First-principles data

monoclinic Ga₅AlAs₆ in Cm, no. 8 / GGA-PBE / theoretical minimum vertical band gap 0.314 eV
willemite-II Si3N4 in I-43d / GGA-PBE / theoretical minimum vertical band gap 4.269 eV; vs experiment: Si3N4 (γ, spinel, Fd-3m): band gap 5.05 eV
monoclinic AlB₂N₃ in C2/m, no. 12 / DFT-LDA / theoretical minimum vertical band gap 3.123 eV
GeSi9 in R3m, +1.5% biaxial strain in the (0001) plane / GFN1-xTB (tight binding) / theoretical minimum vertical band gap 1.054 eV
LaScO3 in P3m1, on the lattice of LaLuO3 / DFT-LDA / theoretical minimum vertical band gap 3.586 eV; vs experiment: unstrained LaScO3 (Pnma): band gap 6.0 eV (onset of optical conductivity)
orthorhombic RuAsP in Pmn2₁, no. 31, uniaxially strained by -2.25% along [001] / HSE / theoretical minimum vertical band gap 1.431 eV
Cd2SeTe in P3m1, -3% uniaxial strain along [1-100], other dimensions held / TPSS / theoretical minimum vertical band gap 0.409 eV
monoclinic Mg₃Zn₅S₄Se₄ in Pm, no. 6, uniaxially strained by +0.75% along [010] / HSE06@PBE / theoretical minimum vertical band gap 2.949 eV
NiPS3 in C2/m / HSEsol / theoretical minimum vertical band gap 2.725 eV / highest spin moment of any atom 1.450 Bohr magnetons; vs experiment: band gap 1.6 eV (monoclinic, approximate), ordered moment 1.05 μB (monoclinic layered honeycomb, for Ni, quoted from earlier experiment)
rhombohedral BiIn₂GaO₆ in R3, no. 146 / GGA-PBE / theoretical minimum vertical band gap 2.501 eV
orthorhombic ordered Sc₀.₂₅Al₀.₇₅N in Pmm2, no. 25 / r²SCAN / theoretical minimum vertical band gap 3.401 eV
InGaSe3, sheet / GGA-PBE / theoretical minimum vertical band gap 0.454 eV